Calculated properties

formula  symmetry  expt.  functional  remark  energy of formation [eV/atom]
AlAs3GaIn  #6  -  rSCAN  doubtful: it includes the strain energy of another functional's geometry  -0.48
BP  #194  BP (F-43m): formation enthalpy = -0.5984 eV/atom (298 K, fluorine combustion calorimetry)  rSCAN  doubtful: it includes the strain energy of another functional's geometry  -0.09